- O6PbSnTi2 in P4mm: PBE volume 14.1 Å³ per atom
- RhO2 in P42/mnm, +0.75% uniaxial strain along [110]: LDA density of states within about 0.2 eV of the Fermi level 0.579 states/eV per atom, energy relative to the unstrained cell 0.850 meV/atom, uniaxial stress, positive in tension 3.440 GPa
- Br3Cl3Cs2Ge2 in Cm: PBE bulk modulus 9 GPa
- wurtzite magnesium monoxide in P6_3mc: GW (G0W0@PBE) calculated smallest direct gap 5.505 eV [experimental value: MgO (rock salt, Fm-3m): band gap = 7.83 eV]
- cuprite red copper oxide: r²SCAN bulk modulus 127 GPa [experimental value: bulk modulus = 110 GPa (cuprite, 300 K, adiabatic)]
- GaInN4Y2 in P-42m: PBE elastic constant C13 102.3 GPa, elastic constant C33 147.2 GPa, elastic constant C44 40.90 GPa
- γ-Si3N4 in Fd-3m, at 4 GPa: PBEsol0 calculated smallest direct gap 5.494 eV [experimental value: Si3N4 (Fd-3m) at ambient pressure: band gap = 5.05 eV]
- CaCdISb in Pmm2, at 1 GPa: PBE (remark: without LO-TO splitting) highest zone-center phonon frequency 210 cm⁻¹
- CrNaSiZn3 in C2/m: PBE volume 17.9 Å³ per atom
- Sc2TaNbO8 in C2: r²SCAN mean distance from the Sc site to its 8 nearest neighbours 2.242 Å
- BaFe2SnO6 in R3: PBE (remark: doubtful: it includes the strain energy of another functional's geometry) formation energy -1.59 eV per atom
- MoSi4W in I4_1/amd: MACE-MPA-0 (machine-learned potential) shear modulus (Hill average) 188.3 GPa, Young's modulus (Hill average) 460.6 GPa, elastic constant C11 582.6 GPa, elastic constant C12 120.1 GPa, elastic constant C13 129.3 GPa, elastic constant C33 574.3 GPa
- BaH2Te2Ti in Pmm2: PBE volume 20.4 Å³ per atom
- TiRuSb in F-43m, on the lattice of TiNiSb: AM05 density of states within about 0.2 eV of the Fermi level 1.350 states/eV per atom, mean Fermi velocity 2.495 10⁵ m/s
- AgF6GeK in F-43m: PBE calculated smallest direct gap 2.223 eV
- CdMgSe10Zn8 in P3m1: PBEsol hole mass (harmonic mean over directions) 0.416 m_e
- Hf2S6Zr in C2/m, -4.5% biaxial strain in the (001) plane: PBE0@PBE calculated smallest direct gap 2.053 eV
- indium trichloride, ultrathin sheet: rSCAN electron affinity 3.99 eV
- zinc metasilicate in R32, +2% biaxial strain in the (0001) plane: SevenNet-l3i5 (machine-learned potential) energy relative to the unstrained cell 10.08 meV/atom, mean in-plane stress, positive in tension 8.554 GPa
- Sn5Ge4Si in R3m: SevenNet-l3i5 (machine-learned potential) volume 29.0 Å³ per atom
- Al2BiO6Sc in R3: PBE hole mass (harmonic mean over directions) 1.657 m_e
- CuAu-ordered AsGa2Sb, -0.5% biaxial strain in the (001) plane: PET-OMat-S (machine-learned potential) lowest optical phonon at the zone centre (negative if imaginary) 63.97 cm⁻¹
- AlLa2O6Sc in R-3, +1.6% biaxial strain in the (0001) plane: PBEsol calculated smallest direct gap 4.157 eV
- MoReSe4, ultrathin sheet, +2.25% uniaxial strain along a shortest lattice vector, other dimensions held: PBE work function 4.24 eV
- Na3PS2Se2 in Cc, Cc order: PBEsol density 2.990 g/cm³, mean distance to the nearest neighbour 2.390 Å
- CoIr3 in Cmmm, +1.5% biaxial strain in the (001) plane: PBEsol net magnetic moment 0.00 μB per atom
- SSeZn2 in P3m1, +3% biaxial strain in the (0001) plane: HSE06@PBE calculated smallest direct gap 2.305 eV
- Mo3S8W in Imm2, +1% biaxial strain in the (010) plane: PBE+D3(BJ) calculated smallest direct gap 1.421 eV
- LiNaPd6 in C2/m: PBEsol volume 14.6 Å³ per atom
- AsP2 in P2_1/m: MACE-MPA-0 (machine-learned potential) (remark: doubtful: it includes the strain energy of another functional's geometry) formation energy 0.20 eV per atom
- Hg3Mg2SeTe4 in Imm2: r²SCAN formation energy -0.54 eV per atom
- alpha-yttrium, +1.5% uniaxial strain along [11-20], other dimensions held: r²SCAN calculated band gap 0.00 eV [experimental value: unstrained Y (α, P63/mmc): band gap = 0 eV (a metal, no gap)]